DFT results

formula; symmetry; case; theory; remark; result; experiment
hexagonal Os; P6₃/mmc, hexagonal; under an applied pressure of 2 GPa; PBEsol; -; "density of states N(E) averaged over approximately EF ± 0.2 eV 0.566 states/eV per atom; Fermi velocity averaged over the Fermi surface 8.061 10⁵ m/s"; -
monoclinic Zr₃GeO₈; C2/m, monoclinic; -; PBEsol; -; electron effective mass m* 0.63 m_e; -
C15 HfNi₂; -; -; r2SCAN; -; volume per atom 13.4 Å^3/atom; volume 13.72 Å³/atom (diffraction)
Cr2Cu2C; P4/mmm; -; PET-OMat-S (machine-learned potential); not the ground state; "elastic tensor component C44 83.62 GPa; Poisson's ratio from the Hill-averaged bulk and shear moduli 0.251; polycrystalline P-wave velocity 6.050 km s⁻¹; S-wave velocity of the polycrystalline material 3.487 km s⁻¹; elastic Debye temperature θD 507.6 K"; -